DFT results

Compound; Symmetry; System; Method; Remark; Result; experiment
Rb2CaF2I2; I4/mmm; -; DFT-PBEsol; -; B_0 20 GPa; -
TaWMoS6; #8; -2% equibiaxial strain in (001); r²SCAN+D3(BJ); -; "distance from tantalum to the furthest atom in its first coordination sphere 2.458 angstrom; (001) out-of-plane strain 0.575 %"; -
MgAgAs-type LuNiSb; -; -; AM05+U; -; "longitudinal sound speed in the polycrystalline material 4.346 km/s; isotropic aggregate V_S 2.523 km/s; Debye temperature (elastic) 311.2 K"; longitudinal speed of sound = 4.5 km/s (polycrystal, 295 K, ultrasonic pulse measurement), transverse speed of sound = 2.585 km/s (polycrystal, 295 K, ultrasonic pulse measurement)
HfZrSn2S8; #12; -1.2% equibiaxial strain in (001); DFT-r2SCAN; -; electron effective mass 0.45 m_e; -
Tl2SiS3; C2/m; -; PET-MAD-S 1.6 (machine-learned potential); -; cell volume per atom 27 Å³/atom; -
AgZn2InSe4; #6; -; SG4; -; enthalpy of formation -0.4 eV atom⁻¹; -
HfTaMo2Ge2; #99; -; DFT-PBEsol; doubtful: the cell is unstable against strain in DFT; "single-crystal elastic constant C11 203.2 GPa; single-crystal elastic constant C12 260.4 GPa; single-crystal elastic constant C13 127.1 GPa; single-crystal elastic constant C33 376.3 GPa; single-crystal elastic constant C44 71.53 GPa"; -
ZrScAg8; #12; -; DFT-r2SCAN; -; enthalpy of formation -0.1 eV atom⁻¹; -